Calculated properties

Calculations on AlB2-type TiB2 [P6/mmm] (-1.5% biaxial strain in the (0001) plane) with DFT-r2SCAN yield a ρph(300 K) in the ab plane of 5.260 μΩ·cm, a c-axis electron-phonon resistivity at 300 K of 6.566 μΩ·cm, an EPC constant λ of 0.107 and a mean free path le of conduction electrons at 300 K of 42.92 nm. Experimentally, unstrained TiB2 (P6/mmm) has a resistivity of 6.7 μΩ cm (single crystal, 298 K, 16.5 and 90 deg orientation to growth axis) and a resistivity of 6.5 μΩ cm (single crystal, along c, 293 K).
With PET-OMAD-S (machine-learned potential), we obtain for cubic Cu3VSe4 [#215] an average volume per atom of 20.9 Å^3/atom.
With DFT-r2SCAN, we obtain for cubic MoCoAgCu [#216] a total magnetic moment per atom of 0.34 μB/atom.
With DFT-PBEsol, we obtain for wurtzite HgTe an elastic constant C44 of 11.44 GPa, a ν (Hill average) of 0.351, a speed of sound (longitudinal, polycrystalline) of 2.756 km/s, an aggregate shear-wave velocity VS of 1.319 km/s and a θD from the mean sound velocity of 135.5 K. In the lab, HgTe (F-43m) shows a Poisson's ratio of 0.344 (isotropic average of measured elastic constants), a longitudinal speed of sound of 2.76 km/s (298 K) and a Debye temperature of 147.5 K (calorimetric, limit T to 0 K).